scheelite LuNbO4 by MACE-MPA-0 (machine-learned potential) -> average volume per atom 12.2 A^3/atom
SrZnInCdGa [C2] by OFR2 -> density of states N(E) averaged over approximately EF ± 0.4 eV 0.409 states/eV per atom, excess enthalpy over a mechanical mixture of Imm2 SrZnInGa2 and Imm2 SrZnInCd2 34.38 meV atom⁻¹
ordered Ta2.5Nb1.5Au [Amm2] by PET-OMat-S (machine-learned potential) -> bulk elastic modulus 176 GPa
La4Zn2O [I4/mmm] by DFT-PBEsol -> single-crystal elastic constant C33 98.06 GPa, single-crystal elastic constant C44 10.54 GPa, Poisson's ratio (Hill) 0.346, polycrystalline P-wave velocity 3.678 km/s, transverse elastic wave velocity in the polycrystal 1.785 km/s, Debye temperature ΘD from the average sound velocity 202.1 K
Ca3Al2O6 [I4/mmm], at 6 GPa by PBEsol0 -> average volume per atom 10.8 A^3/atom; vs experimental value: Ca3Al2O6 (Pm-3m) at ambient pressure: volume = 13.43 Å³/atom (diffraction)
GaAl4Sb5 [I-4] by MACE-MPA-0 (machine-learned potential) -> single-crystal elastic constant C44 33.57 GPa, Poisson's ratio (Hill) 0.293, empirically predicted hardness HV 3.833 GPa, polycrystalline P-wave velocity 4.453 km/s, transverse elastic wave velocity in the polycrystal 2.410 km/s, Debye temperature ΘD from the average sound velocity 258.1 K
CdZn4S2Te3 [R3m], -0.8% biaxial strain in the (10-10) plane by DFT-PBEsol -> lowest Γ-point phonon frequency excluding acoustic modes (imaginary reported as negative) 26.93 1/cm
AgAlTe2 [P-4m2] by SG4 -> enthalpy of formation -0.21 eV per atom